Simulation summary

We ran rev-vdW-DF2 on MnTe (Cmcm) (-2.4% uniaxial strain along [010]) and found that its density of states N(E) averaged over approximately E_F ± 0.4 eV is 0.765 states/eV per atom and its largest on-site spin moment is 3.475 μ_B. Experiment gives unstrained MnTe (NiAs type, P63/mmc) an ordered moment of 5 μB (for Mn).
We ran PBEsol on InAg3 (P-3m1) (+2.4% biaxial strain in the (0001) plane) (remark: doubtful) and found that its mean carrier speed at the Fermi energy is 10.92 10⁵ m/s and its strain energy per atom is 9.847 meV per atom.
We ran PBEsol on ZrMg2O4 (Imma) (+3% uniaxial strain along [010], other dimensions held) and found that its strain energy per atom is 9.460 meV per atom and its axial stress under uniaxial loading (tensile positive) is 8.751 GPa.
We ran LDA on In2GaAlO6 (R3) (+3% uniaxial strain along [11-20]) and found that its theoretical bandgap energy is 1.95 eV.
When B4As3Sb (Cm) (-3% biaxial strain in the (001) plane, other dimensions held) is calculated with LDA, the theoretical E_g^dir is 1.206 eV.
We ran PBEsol on hexagonal La2O2S and found that its lowest optical phonon frequency at Γ (imaginary shown as negative) is 105.8 cm^-1, its mean electronic dielectric constant ε_∞ is 5.381, its direction-averaged n(0) is 2.320 and its birefringence (n_e − n_o) is 0.009. Experiment gives it an electronic permittivity of 4.67 and a refractive index of 2.2 (hexagonal, single crystal).
When GeSc2TiO6 (R3) (+1% biaxial strain in the (0001) plane) is calculated with PET-OMAD-S+D3(BJ) (machine-learned potential), the strain energy per atom is 1.855 meV per atom and the mean in-plane stress σ_∥ (positive = tensile) is 2.653 GPa.
We ran PBE+D3(BJ) on ordered In0.25Ga0.75Se0.75S0.25 (P3m1) (at 3 GPa) and found that its theoretical E_g^dir is 0.735 eV.